First-principles data

Within r2SCAN, Li8SnGeO8 (space group Amm2, No. 38) (+4.5% shear, axes [010] and [001]) is found to have a calculated energy band gap of 3.9 eV.
SrAu4Sb2 (space group R-3m, No. 166) was studied in BEEF-vdW, where its calculated energy band gap equals 0.0 eV.
Pt3In2 (space group P6_3/mmc, No. 194) (+3.6% shear, axes [0001] and [11-20]) was studied in r2SCAN, where its calculated energy band gap equals 0.0 eV. Experiment gives unstrained Pt3In2 (P63/mmc) a band gap of 0 eV (a metal, no gap).
wolframite nickel tungsten oxide (+−+− spin arrangement) was studied in GW (G0W0@r²SCAN), where its calculated energy band gap equals 3.1 eV. In the lab, NiWO4 (wolframite, P2/c) shows a band gap of 2.97 eV.
Ni6AgAu (space group P4/mmm, No. 123) (ferromagnetic) was studied in r2SCAN, where its calculated energy band gap equals 0.0 eV.
Within DD-r²SCANH, MgSbTe2I (space group C2/m, No. 12) is found to have a calculated energy band gap of 1.8 eV.
Within AM05, Pd2AuCuSn4 (space group P-3m1, No. 164) (same cell size and shape as Co2AuCuSn4) is found to have a calculated energy band gap of 0.0 eV.
TaW2S4Se2 (space group P3m1, No. 156) (under biaxial strain of +1.5% in the (0001) plane) was studied in HSE06+D3(BJ), where its calculated energy band gap equals 0.0 eV.
CrAs2Se6 (space group R3, No. 146) (under biaxial strain of +2.4% in the (0001) plane) was studied in PBEsol+DMFT, where its calculated energy band gap equals 0.0 eV.
Within v2-sregTM, SrAuAs (space group P-6m2, No. 187) is found to have a calculated energy band gap of 0.0 eV.
MnFe2Pt2Pd5 (space group P4mm, No. 99) (-2.4% (001) biaxial strain, out-of-plane dimension fixed) was studied in PBEsol, where its calculated energy band gap equals 0.0 eV.
Within M11-L, cristobalite-type germanium(IV) oxide (space group P4_12_12, No. 92) is found to have a calculated energy band gap of 3.9 eV. Measurements on GeO2 (rutile, P42/mnm) find a band gap of 4.68 eV.
Within PBEsol0, BeZnSeTe (space group R3m) is found to have a calculated energy band gap of 3.1 eV.
Li2InBS4 (space group I-4) was studied in HSE06, where its calculated energy band gap equals 4.2 eV.
Tl2Al2Se3S (space group Pm, No. 6) was studied in mBEEF, where its calculated energy band gap equals 2.3 eV.
Within HSE06, Ge4H8N2S2 (space group C2/c) is found to have a calculated energy band gap of 3.5 eV.
Within r2SCAN, Al5Ga3N8 (space group C222, No. 21) is found to have a calculated energy band gap of 2.9 eV.
Within PBEsol, YPo (space group Fm-3m, No. 225) is found to have a calculated energy band gap of 0.0 eV.
Within HSEsol, Mg2RuFeO6 (space group R3, No. 146) (R3 ordering, 23% unlike pairs) (remark: doubtful: the run may have ended in a false, metastable or unconverged electronic or spin state) is found to have a calculated energy band gap of 2.2 eV.
Within HSE06, CrFeRhGe (space group F-43m) is found to have a calculated energy band gap of 0.0 eV.
Within HSE06, MgCd2SnO4 (space group Imm2, No. 44) is found to have a calculated energy band gap of 1.1 eV.
Within OFR2, SnSb2Te4 (space group R-3m, No. 166) (+1.5% axial strain in the [1-100] direction) is found to have a calculated energy band gap of 0.3 eV.
Sr5Pt2Sn (space group I4/mcm, No. 140) was studied in HSE06, where its calculated energy band gap equals 0.0 eV.
Within HSE06+D3, TiPt2SSe5 (space group Cm, No. 8) (same cell size and shape as HfPt2SSe5) is found to have a calculated energy band gap of 1.0 eV.
Mo5Ge3 (space group I4/mcm, No. 140) (+0.75% axial strain in the [001] direction) was studied in HISS, where its calculated energy band gap equals 0.0 eV. In experiments on unstrained Mo5Ge3 (I4/mcm), the band gap is 0 eV (metallic, no gap).
Within WC, In4SnSe8 (space group R3m, No. 160) is found to have a calculated energy band gap of 0.0 eV.
Within r2SCAN, NaLa2TaO6 (space group P2_1/c, No. 14) is found to have a calculated energy band gap of 4.5 eV.
ZrTa2Ti3Sn3 (space group Amm2, No. 38) (same cell size and shape as Hf2ZrTi3Sn3) was studied in r2SCAN, where its calculated energy band gap equals 0.0 eV.
Fe6PtGe (space group P4/mmm) was studied in r2SCAN, where its calculated energy band gap equals 0.0 eV.
Within HSE06, Y3RuSn3Ge2 (space group P-62m, No. 189) (+1.5% axial strain in the [1-100] direction) is found to have a calculated energy band gap of 0.0 eV.
BeCd3TeSe3 (space group R3m) was studied in LDA, where its calculated energy band gap equals 1.0 eV.
Within LDA, C8H8N4O2 (space group P2_1/c, No. 14) (2 GPa) is found to have a calculated energy band gap of 4.2 eV.